CHGNet 0.3.0+D3(BJ) (machine-learned potential) gives ordered Hf0.75Zr0.25SiS [I4mm] an average volume per atom of 16.4 A^3/atom.
DFT (r2SCAN) predicts that W2MoCrN4 [P-3m1] (-1% [0001] uniaxial strain) (remark: doubtful) has an average volume per atom of 9.6 A^3/atom.
PET-OMat-S (machine-learned potential) gives TiNi3Al2 [P-3m1] an average volume per atom of 12.5 A^3/atom.
DFT (r2SCAN) predicts that ordered Mg0.2Zn0.8O [Cm] ((100)-plane biaxial strain: -0.5%) has an average volume per atom of 11.8 A^3/atom.
Experimentally, ZnS (P63mc) has a volume of 19.81 Å³/atom (4-layer polytype, diffraction). PBE+D3 predicts that 4H-ZnS [P63mc] (started as P63mc (form 1)) has an average volume per atom of 19.5 A^3/atom.
DFT (PBEsol) gives YFe2 [P63/mmc] ((0001)-plane biaxial strain: +1.5%) an average volume per atom of 15.5 A^3/atom.
SevenNet-l3i5 (machine-learned potential) gives Mg6S3Se2Te [P4/mmm] an average volume per atom of 20.4 A^3/atom.
PBE+D3 gives ordered In0.75Al0.25Sb [P3m1] an average volume per atom of 33.8 A^3/atom.
DFT (r2SCAN) predicts that ordered Ga0.5Al0.5N [P3m1] (+3% [0001] uniaxial strain) has an average volume per atom of 11.1 A^3/atom.
DFT (LDA) gives BeAl [Pm-3m] an average volume per atom of 11.9 A^3/atom.
DFT (PBE) predicts that ordered W0.5Mo0.5N [P-3m1] (+1.5% [0001] uniaxial strain) has an average volume per atom of 10.2 A^3/atom.
DFT (PBEsol) gives ScGa3O6 [Cm] (remark: doubtful) an average volume per atom of 10.6 A^3/atom.